{"formula": "C2Hf4N3Ti", "sg": "Immm", "xc": "r2SCAN", "density of states within about 0.2 eV of the Fermi energy [states/eV per atom]": 0.310}
{"formula": "Al4B3GaN8", "sg": "Cm", "case": "N_i[0] defect, 48-site supercell, all Δμ = 0 relative to the elemental phases", "xc": "rev-vdW-DF2", "remark": "doubtful: it includes the strain energy of another functional's geometry", "energy of formation [eV]": 2.0}
{"formula": "AsSbSnZn", "sg": "Cc", "case": "In_Sn defect, site fraction 1/8", "xc": "r2SCAN", "a [Å]": 8.609, "cell parameter along the b axis [Å]": 8.597, "c [Å]": 7.436, "mean distance between the dopant and its 4 nearest neighbours [Å]": 2.724, "volumetric strain based on volume per atom [%]": -0.252}
{"formula": "CoRu5(10-10) surface", "sg": "R32", "case": "d_slab = 8.0 Å", "xc": "PET-OMat-S (machine-learned potential)", "surface formation energy [J m⁻²]": 3.1}
{"formula": "Nb2Rh2In", "sg": "I4/mmm", "xc": "PET-MAD-S 1.6 (machine-learned potential)", "V/N [Å³ per atom]": 17}
{"formula": "LiO2RbZn", "sg": "C2/m", "case": "S_O defect (3-fold site), 8.33% S-doped", "xc": "HSE06", "a [Å]": 10.90, "cell parameter along the b axis [Å]": 3.460, "c [Å]": 8.730, "mean distance between the dopant and its 3 nearest neighbours [Å]": 2.395, "volumetric strain based on volume per atom [%]": 6.404}
{"formula": "Heusler GdInPd2(110) surface", "case": "d_slab = 7.1 Å", "xc": "HISS", "remark": "doubtful: it includes the strain energy of another functional's geometry", "surface formation energy [J m⁻²]": 1.0}
{"formula": "Mo5Nb7", "sg": "Cmmm", "case": "W_Mo defect (next to 4 Mo and 4 Nb), site fraction 1/10", "xc": "HSE06", "density of states within about 0.4 eV of the Fermi energy [states/eV per atom]": 0.699}
{"formula": "Au7Ca3Pd2(100) surface", "sg": "C2/m", "case": "d_slab = 4.5 Å", "xc": "HSE06", "remark": "doubtful", "work function [eV]": 3.9}
{"formula": "BCsH4", "case": "(001)-cut slab, thickness ≈ 14 Å, indices referred to the ordered cell, Cl substituted for the outermost H", "xc": "HISS", "VBM depth below vacuum [eV]": 5.7}
{"formula": "Ca3Sn5", "sg": "Cmcm", "xc": "LDA", "density of states within about 0.4 eV of the Fermi energy [states/eV per atom]": 0.404}
{"formula": "SiBiTe3", "sg": "P-31m", "case": "sheet, 2 layers", "xc": "LDA", "m_e* [m0]": 0.11}
{"formula": "Ga3InSSe3", "sg": "Pm", "case": "atomically thin sheet, 1L", "xc": "PET-OMat-S+D3(BJ) (machine-learned potential)", "enthalpy of formation [eV atom⁻¹]": -0.5}
{"formula": "Mg2Rh(110) surface", "sg": "Cmcm", "case": "d_slab = 12.4 Å", "xc": "HSE06", "density of states within about 0.2 eV of the Fermi energy [states/eV per atom]": 0.278}
{"formula": "AuCu2La", "case": "(11-20)-cut slab, thickness ≈ 9 Å, indices referred to the ordered cell, Pt substituted for the outermost Au", "xc": "EV93", "work function [eV]": 3.1}
{"formula": "θ-Al2O3", "sg": "C2/m", "case": "neutral Al vacancy (4-fold site), 30-atom cell, O-rich", "xc": "MACE-MPA-0 (machine-learned potential)", "energy of formation [eV]": 4.4}
{"formula": "FeCo3Ge", "sg": "Cmcm", "xc": "HSE06", "density of states within about 0.2 eV of the Fermi energy [states/eV per atom]": 0.200, "spin polarisation in the vicinity of the Fermi level [%]": 22.02, "largest single-site spin moment (m_max) [μB]": 3.212}
{"formula": "CaCo2P2(100) surface", "sg": "P4/nmm", "case": "d_slab = 7.7 Å", "xc": "HISS", "remark": "doubtful: it includes the strain energy of another functional's geometry", "surface formation energy [J m⁻²]": 1.3}
{"formula": "Se5Te3Zn8", "sg": "Cm", "xc": "LDA", "m_e* [m0]": 0.16}
{"formula": "wolframite-type MgWO4", "sg": "P2/c", "case": "Bi substituting for W, 1 in 8", "xc": "LDA", "calculated largest energy gap near the Fermi level [eV]": 2.464, "calculated gap between the highest occupied and lowest unoccupied levels [eV]": 0.000, "experiment": "undoped MgWO4 (P2/c): band gap = 4.95 eV (77 K, excitation threshold of thermally stimulated luminescence)"}
{"formula": "CHfNbSn(11-20) surface", "sg": "P-3m1", "case": "d_slab = 8.2 Å", "xc": "PBEsol", "density of states within about 0.2 eV of the Fermi energy [states/eV per atom]": 0.563}
{"formula": "Ba3Mo2O9", "sg": "R-3c", "xc": "HSE06+BSE", "E_b^exc of the direct-exciton ground state [eV]": 1.181, "BSE refractive index at 589 nm": 2.182}
{"formula": "BiC2GeHf4(11-20) surface", "sg": "P-6m2", "case": "d_slab = 6.7 Å", "xc": "AM05", "work function [eV]": 3.2}
{"formula": "BaPtSi3", "sg": "I4mm", "case": "Va_Si[0] defect (5-fold site), cell size N_atoms = 25", "xc": "HSE06", "density of states within about 0.4 eV of the Fermi energy [states/eV per atom]": 0.265}
{"formula": "BaSn2O3", "sg": "Pnna", "case": "neutral Sn interstitial, 24-atom cell, from the pure elements", "xc": "TM", "remark": "doubtful: it includes the strain energy of another functional's geometry", "energy of formation [eV]": 2.5}
{"formula": "AgF6K", "sg": "R-3m", "case": "Cd_Ag defect, site fraction 1/4", "xc": "LDA", "remark": "doubtful: it includes the strain energy of another functional's geometry", "substitution energy E_sub [eV]": 0.0}
{"formula": "Co3Cu2", "sg": "Cm", "case": "neutral Co vacancy (site 6 of 6), 30-atom cell, Cu-rich", "xc": "PET-OMat-S (machine-learned potential)", "energy of formation [eV]": 1.5}
{"formula": "Na2O3S", "sg": "P-3", "case": "Va_Na[0] defect (site 1 of 3), cell size N_atoms = 36", "xc": "r2SCAN", "total magnetic moment per cell [μB]": 1, "largest single-site spin moment (m_max) [μB]": 0.034}
{"formula": "SeTe3Zn4", "sg": "P3m1", "xc": "PBEsol", "elastic stiffness coefficient c13 [GPa]": 29.62, "elastic stiffness coefficient c33 [GPa]": 104.4, "elastic stiffness coefficient c44 [GPa]": 20.04, "VRH Poisson's ratio": 0.301}
{"formula": "MgSe2TeZn2", "sg": "Cm", "xc": "MACE-MPA-0 (machine-learned potential)", "V/N [Å³ per atom]": 27}
{"formula": "Al2O4Sr", "sg": "C2", "xc": "LDA", "calculated VBM–CBM gap [eV]": 4.1, "experiment": "Al2O4Sr (P21): band gap = 6.5 eV"}
{"formula": "CsHO(100) surface", "sg": "Pnma", "case": "d_slab = 8.8 Å", "xc": "HSE06", "electron affinity [eV]": 0.6}